First-principles data

## strontium tantalum niobium oxide (Sr2TaNbO6) (space group Fm-3m, No. 225)
PBEsol results
mean atomic volume: 13.0 Å³/atom

## sodium aluminum selenide (NaAlSe2) (space group I-42d, No. 122)
HSE06 results
mean atomic volume: 26.4 Å³/atom
observed: NaAlSe2 (C2/c): volume = 24.88 Å³/atom (diffraction)

## Ca5N2Se2 (space group C2/m, No. 12)
SevenNet-0 (machine-learned potential) results
mean atomic volume: 22.3 Å³/atom

## FrNa2Bi intermetallic (space group Pmmn, No. 59)
r²SCAN results
mean atomic volume: 42.3 Å³/atom

## Nb8Ru intermetallic (space group I4/mmm, No. 139)
PET-OMat-S (machine-learned potential) results
mean atomic volume: 17.8 Å³/atom

## WFe2Pt3 intermetallic (space group P4/mmm, No. 123)
EAM (force field) results
mean atomic volume: 14.0 Å³/atom

## W2Ru4IrPt intermetallic (space group Amm2, No. 38)
r²SCAN+SOC results
mean atomic volume: 14.2 Å³/atom

## La5YP2As4 (space group C2/m, No. 12)
PBEsol results
mean atomic volume: 27.1 Å³/atom

## TiZn3 (space group P63/mmc)
vdW-DF-C09 results
mean atomic volume: 14.1 Å³/atom
observed: TiZn3 (Pm-3m): volume = 15.20 Å³/atom (diffraction)

## Ti3Fe2Cu (space group P4/mmm)
EAM (force field) results
mean atomic volume: 14.3 Å³/atom

## Sc6Ru5 intermetallic (space group Immm, No. 71)
BEEF-vdW results
mean atomic volume: 18.1 Å³/atom

## V3MnRe2Co3Pt3 (space group P-1, No. 2)
r²SCAN results
remark: doubtful
mean atomic volume: 13.4 Å³/atom

## ScZr2Au6 intermetallic (space group C2/m, No. 12)
r²SCAN results
mean atomic volume: 18.8 Å³/atom

## Ca2ZnNAs (space group P21/m, No. 11)
r²SCAN results
mean atomic volume: 19.7 Å³/atom

## WRu2Ga (space group P4/mmm)
r²SCAN results
mean atomic volume: 14.1 Å³/atom

## barium iridium oxide (Ba3IrO6) (space group C2/m, No. 12)
r²SCAN results
mean atomic volume: 16.9 Å³/atom

## lanthanum platinum gold silicide (LaPtAuSi2) (space group P4/nmm, No. 129)
PBEsol results
mean atomic volume: 18.5 Å³/atom

## In2TeS (space group R3m)
PET-MAD-S 1.6+D3(BJ) (machine-learned potential) results
mean atomic volume: 30.6 Å³/atom

## bismuth selenide (Bi5Se8) (space group F-43m, No. 216)
PET-OMat-S (machine-learned potential) results
mean atomic volume: 34.8 Å³/atom

## NbSe2Br2 (space group C2/m, No. 12)
r²SCAN+D3(BJ) results
mean atomic volume: 25.7 Å³/atom
observed: volume = 25.58 Å³/atom (293 K, diffraction)

## Co2NiAl (space group I-4m2)
MACE-MPA-0 (machine-learned potential) results
mean atomic volume: 11.4 Å³/atom

## Be6Hg2Mg3ZnTe12 (space group Cm, No. 8)
r²SCAN results
mean atomic volume: 27.8 Å³/atom

## La8Sb4AsS3 (space group C2/m, No. 12)
r²SCAN results
mean atomic volume: 31.0 Å³/atom

## potassium bismuth oxide (KBiO2) (space group C2/c, No. 15)
MACE-MPA-0 (machine-learned potential) results
mean atomic volume: 20.4 Å³/atom
observed: volume = 18.92 Å³/atom (diffraction)

## cesium sodium lithium bromide (Cs2Na2LiBr5) (space group C2/m, No. 12)
r²SCAN results
mean atomic volume: 33.7 Å³/atom

## palladium nickel silicide (Pd3NiSi4) (space group Pm, No. 6)
PBEsol results
mean atomic volume: 13.9 Å³/atom

## yttrium ruthenium antimonide (YRuSb2) (space group P4/nmm, No. 129)
PET-MAD-S 1.6 (machine-learned potential) results
mean atomic volume: 23.0 Å³/atom

## Zr5Ag intermetallic (space group P4/mmm, No. 123)
PET-OMat-S (machine-learned potential) results
mean atomic volume: 22.2 Å³/atom

## CaPtGe (space group P21/c)
PET-OMAD-S (machine-learned potential) results
mean atomic volume: 20.0 Å³/atom
observed: CaPtGe (Pnma): volume = 19.59 Å³/atom (diffraction)

## tetragonal Ba2YTaO6
PBEsol results
mean atomic volume: 14.8 Å³/atom

## L12 CrCo3 (space group Pm-3m)
MACE-MPA-0 (machine-learned potential) results
mean atomic volume: 11.0 Å³/atom

## NbPd3Zn2 (space group P4/mmm)
PET-OMAD-S (machine-learned potential) results
mean atomic volume: 14.4 Å³/atom